First-principles data

crystal, symmetry, theory, result, measured
Sr7Cu16MgO24, Cm, r²SCAN+U, ΔH_f -1.54 eV/atom, -
Gd2O2Te, I4/mmm, r2SCAN, magnetic moment 0.00 μB per atom, -
Sc11Ir4, Fm-3m, r2SCAN, volume per atom 19.8 Å³/atom, volume = 19.83 Å³/atom (diffraction)
GeHf8O32Sn7, Fmmm, r²SCANh, volume per atom 12.1 Å³/atom, -